Calculated properties

ZrTiN2I2 (space group Pmm2), -2.4% uniaxial strain along [100] | PBE+D3(BJ) | mean atomic volume 21.8 A^3/atom
AuBe5-type ZrNi5, -1.2% biaxial strain parallel to (111) | GGA-PBE | mean atomic volume 12.4 A^3/atom
Li2ClBr (space group R-3m) | SevenNet-0 (machine-learned potential) | mean atomic volume 18.8 A^3/atom
monoclinic GaAlO3 (space group Cm, #8), +0.75% biaxial strain parallel to (001) | GGA-PBEsol | mean atomic volume 10.1 A^3/atom
rhombohedral Au4SrP2 (space group R-3m, #166) | GGA-PBEsol | mean atomic volume 19.2 A^3/atom
tetragonal Na2Au2TeSe (space group P4mm, #99), P = 1 GPa | LDA | mean atomic volume 21.5 A^3/atom
monoclinic HfWO4 (space group Pc, #7), uniaxial strain ε = +1% along [001] | PET-OMat-S (machine-learned potential) | mean atomic volume 11.7 A^3/atom
monoclinic ZrO2, uniaxial strain ε = -1% along [001] | LDA | mean atomic volume 11.3 A^3/atom [experiment: unstrained ZrO2 (P21/c): volume = 11.74 Å³/atom (diffraction)]